{"compound": "Mo2S4SeTeW", "system": "freestanding sheet", "method": "revPBE", "remark": "doubtful", "electron affinity [eV]": 3.41}
{"compound": "orthorhombic ordered W0.75Mo0.25O3", "space_group": "Pmmm, No. 47", "system": "under uniaxial strain of -0.5% in the [100] direction", "method": "DFT-PBE", "lattice constant a [Å]": 3.805, "lattice constant b [Å]": 5.410, "lattice constant c [Å]": 10.82, "density [g/cm³]": 6.259, "mean distance to the nearest neighbour [Å]": 1.907, "shortest distance from O to its first shell of neighbours [Å]": 1.903}
{"compound": "CuBiS2", "space_group": "Pnma", "method": "DFT-PBE", "remark": "doubtful: the k-points may have missed a band edge, or a crossing of bands", "mean electron mass [m_e]": 0.48}
{"compound": "rhombohedral O6Pb2SnTi", "space_group": "R3m, No. 160", "method": "AM05", "mean electron mass [m_e]": 0.87}
{"compound": "cubic Fe3NTi", "space_group": "Pm-3m, No. 221", "method": "MACE-MPA-0 (machine-learned potential)", "lowest optical phonon at the zone centre (negative if imaginary) [cm⁻¹]": 89.47}
{"compound": "orthorhombic IrRu2", "space_group": "Immm, No. 71", "method": "DFT-PBEsol", "density of states within about 0.2 eV of the Fermi level [states/eV per atom]": 1.000, "mean Fermi velocity [10⁵ m/s]": 5.631}
{"compound": "tetragonal Al2NbNi9", "space_group": "P4/mmm, No. 123", "system": "uniaxially strained by +1.5% along [100], zero transverse strain", "method": "DFT-PBEsol", "energy relative to the unstrained cell [meV/atom]": 2.070, "uniaxial stress, positive in tension [GPa]": 4.376}
{"compound": "trigonal AuCuInSn", "space_group": "P3m1, No. 156", "method": "PET-MAD-S 1.6 (machine-learned potential)", "elastic constant C44 [GPa]": 33.06, "Poisson's ratio (Hill average)": 0.394}
{"compound": "olivine dimagnesium silicate", "system": "under uniaxial strain of +0.75% in the [100] direction", "method": "DFT-PBE", "volume [Å³/atom]": 10.7, "expt.": "unstrained Mg2SiO4 (Pnma): volume = 10.33 Å³/atom (298 K, diffraction)"}
{"compound": "rhombohedral AgLiO6Ta2", "space_group": "R32, No. 155", "system": "+3% biaxial strain parallel to (0001)", "method": "DFT-r2SCAN", "calculated band gap [eV]": 2.33}
{"compound": "Pb2GaNbO6", "space_group": "Amm2", "method": "DFT-PBEsol", "energy of formation [eV/atom]": -1.91}
{"compound": "trigonal AgCuIn", "space_group": "P3m1, No. 156", "system": "lattice parameters set to NiCuIn values", "method": "optB88-vdW", "density of states within about 0.2 eV of the Fermi level [states/eV per atom]": 0.224, "mean Fermi velocity [10⁵ m/s]": 12.63}
{"compound": "hexagonal Li3As (trilithium arsenide)", "space_group": "P6_3/mmc, No. 194", "system": "lattice parameters set to Li3Sb values", "method": "HSE06@PBE", "calculated smallest direct gap [eV]": 1.634}
{"compound": "tetragonal Hf2O6Zr", "space_group": "I4/mmm, No. 139", "system": "P = 4 GPa", "method": "DFT-r2SCAN", "volume [Å³/atom]": 10.6}
{"compound": "cubic NbNiO6Sr2", "space_group": "Fm-3m, No. 225", "method": "PBE+U", "net moment [μB/atom]": 0.10}
{"compound": "orthorhombic SrTiO3 (strontium titanium trioxide)", "space_group": "Imma, No. 74", "system": "-0.8% biaxial strain parallel to (001)", "method": "PW91", "calculated smallest direct gap [eV]": 1.931, "expt.": "unstrained SrTiO3 (cubic perovskite, Pm-3m): smallest direct gap = 3.75 eV"}
{"compound": "orthorhombic NbSi4TiW2", "space_group": "Pmm2, No. 25", "method": "BLYP", "remark": "doubtful: it relaxed to a cell whose proportions differ from the given one's by over 8%", "energy of formation [eV/atom]": -0.01}
{"compound": "rhombohedral ordered Ta0.4Nb0.6P", "space_group": "R-3m, No. 166", "method": "PET-OMAD-S (machine-learned potential)", "energy of formation [eV/atom]": -0.63}
{"compound": "trigonal C2Na2Pd", "space_group": "P-3m1, No. 164", "method": "DFT-PBEsol", "density [g/cm³]": 3.271, "mean distance to the nearest neighbour [Å]": 1.950, "lattice constant a [Å]": 4.453, "lattice constant c [Å]": 5.216, "mean distance from the Na site to its 12 nearest neighbours [Å]": 3.037, "expt.": "a = 4.464 Å (powder diffraction)"}
{"compound": "rhombohedral GaO3Sc", "space_group": "R3m, No. 160", "system": "lattice parameters set to GaAlO3 values", "method": "DFT-PBEsol", "mean electron mass [m_e]": 0.66}
{"compound": "Li2AlGa2As", "space_group": "P3m1", "method": "DFT-PBEsol", "density [g/cm³]": 4.005, "mean distance to the nearest neighbour [Å]": 2.631, "lattice constant a [Å]": 4.256, "lattice constant c [Å]": 6.748, "mean distance from the Al site to its 10 nearest neighbours [Å]": 2.745}
{"compound": "orthorhombic Ag2AlO4V", "space_group": "Imma, No. 74", "method": "PBE+U", "energy of formation [eV/atom]": -1.76}
{"compound": "Ba3VMnO8", "space_group": "R3m", "system": "on the lattice of Sr3VMnO8", "method": "LDA+U", "net moment [μB/atom]": 0.15}
{"compound": "tetragonal AgNiSn", "space_group": "I4/mmm, No. 139", "method": "DFT-PBEsol", "bulk modulus [GPa]": 125}
{"compound": "MgCNi3", "space_group": "Pm-3m", "method": "DFT-PBE", "lattice constant a [Å]": 3.820, "density [g/cm³]": 6.329, "mean distance to the nearest neighbour [Å]": 2.068, "shortest distance from Ni to its first shell of neighbours [Å]": 1.910, "longest distance from Ni to its first shell of neighbours [Å]": 1.910, "expt.": "a = 3.811 Å (cubic antiperovskite)"}
{"compound": "MgZn3O4", "space_group": "Pmm2", "method": "rigid-ion Morse (force field)", "remark": "without LO-TO splitting", "top optical phonon [cm-1]": 635}
{"compound": "Ba2HfO4", "space_group": "I4/mmm", "system": "-2% uniaxial strain along [001]", "method": "DFT-PBEsol", "lattice constant a [Å]": 4.164, "lattice constant c [Å]": 13.17, "density [g/cm³]": 7.520, "mean distance to the nearest neighbour [Å]": 2.221, "shortest distance from O to its first shell of neighbours [Å]": 2.071, "longest distance from O to its first shell of neighbours [Å]": 2.082}
{"compound": "orthorhombic tridymite (silicon(IV) oxide)", "space_group": "C222_1, No. 20", "system": "+1% biaxial strain parallel to (001)", "method": "DFT-PBEsol", "calculated smallest direct gap [eV]": 5.569, "expt.": "unstrained SiO2 (P42/mnm): optical gap = 8.75 eV (single crystal, 290 K, optical absorption threshold)"}
{"compound": "HfSiO4", "space_group": "F-43m", "method": "RPBE", "remark": "doubtful", "hole mass (harmonic mean over directions) [m_e]": 1.966}
{"compound": "LuGaPAs", "space_group": "Pmm2", "method": "PBE+D3", "calculated smallest direct gap [eV]": 0.695}
{"compound": "orthorhombic Ag5S4Sb", "space_group": "Cmc2_1, No. 36", "system": "+2% biaxial (010) strain at constant perpendicular cell length", "method": "DFT-PBEsol", "mean electron mass [m_e]": 0.17}
{"compound": "orthorhombic O4TiV", "space_group": "Pmn2_1, No. 31", "method": "CHGNet 0.3.0 (machine-learned potential)", "volume [Å³/atom]": 11.7}